First-principles data

r²SCAN0 run on Sn2Ta2O7 in No. 227 finished: cell parameter a = 10.581 Å [expt.: a = 10.47 Å (diffraction)]
r²SCAN+D3 run on calcium gadolinium oxoborate in No. 8 finished: volume per atom = 12 Å^3/atom [expt.: volume = 12.49 Å³/atom (diffraction)]
PBE0 run on niobium(V) fluoride in No. 12 (remark: it relaxed far from the starting structure) finished: calculated Eg^dir = 8.01 eV
revTPSS run on hausmannite (manganomanganic oxide) finished: heat of formation = -1.7 eV per atom [expt.: formation enthalpy = -1387 kJ/mol (298 K)]
GGA-PBEsol run on hcp yttrium finished: B0 = 42 GPa [expt.: bulk modulus = 41.2 GPa (hexagonal)]
AM05 run on orthorhombic CsPbBr3 in Pnma finished: cell parameter a = 8.436 Å, unit cell dimension b = 11.767 Å, lattice parameter c = 8.181 Å [expt.: a = 8.255, b = 11.759, c = 8.207 Å (diffraction, on the paper's own axes)]
RPBE run on chalcopyrite silver gallium disulfide finished: volume per atom = 23 Å^3/atom [expt.: volume = 21.30 Å³/atom (diffraction)]
r²SCAN0 run on monoclinic CuO in C2/c (remark: without LO-TO splitting) finished: maximum zone-center phonon frequency (no LO-TO splitting) = 703 cm⁻¹ [expt.: highest zone-centre phonon = 625 cm⁻¹ (monoclinic (tenorite), powder, 300 K, Raman spectroscopy)]
r2SCAN meta-GGA run on lacunar spinel GaV4Se8 in No. 216 finished: cohesive energy E_coh = 4.13 eV per atom
r2SCAN meta-GGA run on tetrachlorotitanium in No. 14 finished: heat of formation = -1.8 eV per atom
r²SCAN0 run on 1T-ZrSe2 in P-3m1 finished: volume per atom = 27 Å^3/atom
GGA-PBEsol run on zinc tungsten oxide in No. 13 finished: cell parameter a = 4.665 Å, unit cell dimension b = 5.715 Å, lattice parameter c = 4.908 Å, ∠(a, c) = 90.59 deg [expt.: a = 4.689 Å (single crystal, 293 K, single-crystal X-ray diffraction, on the paper's own axes)]